Computed values

| compound | space group | expt. | method | remark | result |
|---|---|---|---|---|---|
| ordered Si0.5Sn0.5 | P63mc | - | SevenNet-l3i5 (machine-learned potential) | - | c44 23.83 GPa; Poisson's ratio (Voigt–Reuss–Hill average) 0.275; Vickers hardness (empirical model) 3.995 GPa; polycrystalline longitudinal elastic wave velocity vl 4.444 km s⁻¹; transverse sound velocity vt of the polycrystalline aggregate 2.475 km s⁻¹; Debye temperature from elastic constants 269.5 K |
| rock-salt AgBr | Fm-3m | C44 7.65 GPa (195 K), Poisson's ratio 0.399 (rock salt, single crystal, 300 K, Hill average of measured single-crystal constants, ultrasonic pulse), longitudinal speed of sound 2.9 km/s, Debye temperature 144 K | DFT-LDA | - | c44 7.29 GPa; Poisson's ratio (Voigt–Reuss–Hill average) 0.409; polycrystalline longitudinal elastic wave velocity vl 3.351 km s⁻¹; transverse sound velocity vt of the polycrystalline aggregate 1.315 km s⁻¹; Debye temperature from elastic constants 158.8 K |
| NaCl-type InAs | - | InAs (F-43m): Poisson's ratio 0.28 (polycrystal), longitudinal speed of sound 4.28 km/s, transverse speed of sound 2.35 km/s; InAs (sphalerite, F-43m): Debye temperature 262 K (0 K) | GGA-PBEsol | - | c44 16.43 GPa; Poisson's ratio (Voigt–Reuss–Hill average) 0.326; polycrystalline longitudinal elastic wave velocity vl 3.975 km s⁻¹; transverse sound velocity vt of the polycrystalline aggregate 2.019 km s⁻¹; Debye temperature from elastic constants 238.3 K |
| InAlLaN3 | P3m1 | - | PET-MAD-S 1.6 (machine-learned potential) | - | c44 53.52 GPa; Poisson's ratio (Voigt–Reuss–Hill average) 0.361; polycrystalline longitudinal elastic wave velocity vl 5.727 km s⁻¹; transverse sound velocity vt of the polycrystalline aggregate 2.667 km s⁻¹; Debye temperature from elastic constants 381.9 K |
| MoGeSi | I4mm | - | PET-OMat-S (machine-learned potential) | - | c44 146.3 GPa; Poisson's ratio (Voigt–Reuss–Hill average) 0.183; polycrystalline longitudinal elastic wave velocity vl 6.938 km s⁻¹; transverse sound velocity vt of the polycrystalline aggregate 4.321 km s⁻¹; Debye temperature from elastic constants 582.2 K |
| In | P6/mmm | - | GGA-PBEsol | - | c44 -9.88 GPa |
| AlGaNP | P3m1 | - | DFT-LDA | - | c44 56.25 GPa |
| TlAlPAs | P3m1 | - | SevenNet-0 (machine-learned potential) | - | c44 14.25 GPa; Poisson's ratio (Voigt–Reuss–Hill average) 0.352; polycrystalline longitudinal elastic wave velocity vl 3.976 km s⁻¹; transverse sound velocity vt of the polycrystalline aggregate 1.899 km s⁻¹; Debye temperature from elastic constants 213.9 K |
| wurtzite InN | P63mc | Vickers hardness 11.2 GPa, Debye temperature 674 K (300 K); InN (P63mc): C44 55 GPa (film, grazing-incidence inelastic x-ray scattering) | r2SCAN meta-GGA | - | c44 50.71 GPa; Poisson's ratio (Voigt–Reuss–Hill average) 0.322; Vickers hardness (empirical model) 8.536 GPa; polycrystalline longitudinal elastic wave velocity vl 5.607 km s⁻¹; transverse sound velocity vt of the polycrystalline aggregate 2.875 km s⁻¹; Debye temperature from elastic constants 383.4 K |
| HgCdSTe | R3m | - | Stillinger-Weber (force field) | - | c44 19.69 GPa; Poisson's ratio (Voigt–Reuss–Hill average) 0.322; polycrystalline longitudinal elastic wave velocity vl 3.417 km s⁻¹; transverse sound velocity vt of the polycrystalline aggregate 1.752 km s⁻¹; Debye temperature from elastic constants 190.0 K |
| HgAu | P63/mmc | - | GGA-PBEsol | - | c44 24.44 GPa |
| BiRuO3 | R3m | - | SevenNet-l3i5 (machine-learned potential) | - | c44 47.07 GPa; ω_max(Γ) of the simulation cell 573.5 cm-1; Poisson's ratio (Voigt–Reuss–Hill average) 0.385; polycrystalline longitudinal elastic wave velocity vl 4.076 km s⁻¹; transverse sound velocity vt of the polycrystalline aggregate 1.765 km s⁻¹; Debye temperature from elastic constants 248.6 K |
| Al2CuNi | R3m | - | EAM (force field) | doubtful: it relaxed to a cell whose proportions differ from the given one's by over 8% | c44 30.76 GPa; Poisson's ratio (Voigt–Reuss–Hill average) 0.336; polycrystalline longitudinal elastic wave velocity vl 4.825 km s⁻¹; transverse sound velocity vt of the polycrystalline aggregate 2.400 km s⁻¹; Debye temperature from elastic constants 331.9 K |
| ordered Hg0.5Zn0.5S | P3m1 | - | Stillinger-Weber (force field) | - | c44 22.90 GPa |
| B2 AlRu | - | Poisson's ratio 0.28 (polycrystal, experimental column of Table 8) | r2SCAN meta-GGA | - | c44 136.7 GPa; Poisson's ratio (Voigt–Reuss–Hill average) 0.274; polycrystalline longitudinal elastic wave velocity vl 6.880 km s⁻¹; transverse sound velocity vt of the polycrystalline aggregate 3.838 km s⁻¹; Debye temperature from elastic constants 537.6 K |
| MgGeO3 ilmenite | - | longitudinal speed of sound 7.97 km/s (ilmenite structure, polycrystal), transverse speed of sound 4.21 km/s (ilmenite structure, polycrystal) | PET-OMat-S (machine-learned potential) | - | c44 74.71 GPa; Poisson's ratio (Voigt–Reuss–Hill average) 0.266; polycrystalline longitudinal elastic wave velocity vl 7.718 km s⁻¹; transverse sound velocity vt of the polycrystalline aggregate 4.358 km s⁻¹; Debye temperature from elastic constants 667.6 K |